DFT results

formula, symmetry, system, functional, remark, result, lab value
MgZn2O3, P3m1, -, r²SCAN0, -, calculated E_g^dir 3.997 eV, "MgZn2O3 (alloy, P63mc): band gap 3.99 eV (film, optical transmission)"
strontium gallium arsenide (SrGaAs), #156, -, BEEF-vdW, -, bulk modulus B_0 36 GPa, -
intermetallic NbMoPd, #129, -, PET-OMAD-S (machine-learned potential), -, cell volume per atom 15.8 Å³/atom, -
Sr2AlAsO6, #225, -, LDA, -, calculated E_g^dir 1.192 eV, -
intermetallic Mg3Zr, #123, -, LDA, -, cell volume per atom 21.1 Å³/atom, -
GaAl3P2Sb2, #115, uniaxial [001] strain of +1%, rev-vdW-DF2, -, cell volume per atom 25.1 Å³/atom, -
Sn8SSe3Te4, #166, -, PET-MAD-S 1.6 (machine-learned potential), -, minimum optical phonon frequency ω_min at the Γ point (imaginary modes negative) -93.11 cm^-1, -
intermetallic SrLaAg2Ga2, #164, uniaxial [11-20] strain of +2.4%, HSE12, -, DOS within ~0.2 eV of E_F 0.565 states/eV per atom; applied uniaxial stress (σ > 0 for tension) 2.036 GPa, -
rubidium scandium telluride (RbScTe2), #194, +1.6% (0001) biaxial strain, DD-PBE0, -, calculated E_g^dir 2.340 eV, -
Ge5C3, #8, +2% (001) biaxial strain, HSE06, -, DOS within ~0.2 eV of E_F 0.053 states/eV per atom; E_strain 6.365 meV/atom; average in-plane stress (σ_xx + σ_yy)/2 (tensile > 0) 3.478 GPa, -
Ni2Ge2STe3, #160, using the Pb2Ge2STe3 cell parameters, r²SCAN, -, minimum optical phonon frequency ω_min at the Γ point (imaginary modes negative) -80.22 cm^-1, -
ruthenium antimonide (Ru3Sb2), #164, -, MACE-MPA-0 (machine-learned potential), -, cell volume per atom 17.9 Å³/atom, -
orthorhombic PtGe, -, -0.75% (100) biaxial strain, vdW-DF2, -, cell volume per atom 19.0 Å³/atom, unstrained PtGe (Pnma): volume 16.08 Å³/atom (diffraction)
WP2, C2/m, +1.5% biaxial strain in the (100) plane, r²SCAN, -, minimum optical phonon frequency ω_min at the Γ point (imaginary modes negative) 131.7 cm^-1, -
NaVOCl4, C2, -, PBEsol+DMFT, -, largest screened d-shell local moment in the paramagnetic phase 0.000 μ_B; max. d-shell μ_inst 1.544 μ_B, -
intermetallic TiHfZr2, #123, -, r²SCAN, -, (ρλ)_ab 6.537 10⁻¹⁶ Ω m²; product of resistivity and electron mean free path along the c direction 6.451 10⁻¹⁶ Ω m², -
tantalum molybdenum silicide (Ta3MoSi2), #42, -, r²SCAN+SOC, -, DOS within ~0.2 eV of E_F 0.700 states/eV per atom, -
MgScTiCSn, Pmmm, -, HSE06, -, DOS within ~0.4 eV of E_F 0.416 states/eV per atom; mixing enthalpy with respect to P4/mmm MgSc2CSn and P4/mmm MgTi2CSn 31.91 meV/atom, -
Pb2SSe, #166, -, SCAN+rVV10, -, cell volume per atom 27.4 Å³/atom, -
COS, #160, 3 GPa, r²SCAN+D3(BJ), -, calculated E_g^dir 4.749 eV, -
Sr2ZnO2Br2, #12, -, PBEsol, -, calculated E_g^dir 3.739 eV, -
AuSbO4, #15, -, rVV10, -, "isotropic shear modulus μ (Hill approximation) 19.44 GPa; polycrystalline Young's modulus (Hill) 49.53 GPa; ν_VRH 0.274; speed of sound (longitudinal, polycrystalline) 3.168 km/s; transverse acoustic velocity v_T in polycrystalline form 1.767 km/s", -
zinc tin selenide (Zn2SnSe4), #111, -, PBEsol, -, "C33 63.71 GPa; C44 35.20 GPa; ν_VRH 0.267; speed of sound (longitudinal, polycrystalline) 3.680 km/s; transverse acoustic velocity v_T in polycrystalline form 2.075 km/s; Debye temperature (elastic) 235.8 K", -
thallium cadmium zinc fluoride (Tl2CdZnF6), #123, -, PBEsol, -, average high-frequency dielectric constant 3.393; zero-frequency electronic refractive index (directional average) 1.842; Δn (n_e − n_o) 0.003; minimum optical phonon frequency ω_min at the Γ point (imaginary modes negative) -37.88 cm^-1, -
rubidium technetium fluoride (RbTcF6), #225, -, PBEsol, "doubtful: the average over energy may be far from the value at the Fermi level itself, and can even change the other way", DOS within ~0.2 eV of E_F 2.070 states/eV per atom, -
LaHS2, #11, "-3% [100] uniaxial strain, lateral dimensions fixed", HSE06, -, minimum optical phonon frequency ω_min at the Γ point (imaginary modes negative) 68.50 cm^-1, -
hafnium titanium tantalum nitride (Hf2TiTaN), #123, -, SevenNet-0 (machine-learned potential), without LO-TO splitting, highest phonon wavenumber at q = 0 (without LO–TO splitting) 390 cm^-1, -
intermetallic Ni2AuCd, #123, uniaxial [100] strain of +1%, PBEsol, -, cell volume per atom 14.0 Å³/atom, -
mercury zinc selenide (HgZnSe2), #115, -, HLE17, -, effective mass of electrons 0.08 m_0, -
CsKBrI, R3m, "+2% uniaxial strain along [0001], other dimensions held", PBEsol+D3, -, E_strain 1.208 meV/atom; applied uniaxial stress (σ > 0 for tension) 0.442 GPa, -
MgBiSbF12, P1, +1.5% biaxial strain in the (001) plane, rVV10, -, calculated bandgap 2.41 eV, -
tin aluminum tantalum oxide (Sn2AlTaO6), #148, -, PBEsol, -, cell volume per atom 11.8 Å³/atom, -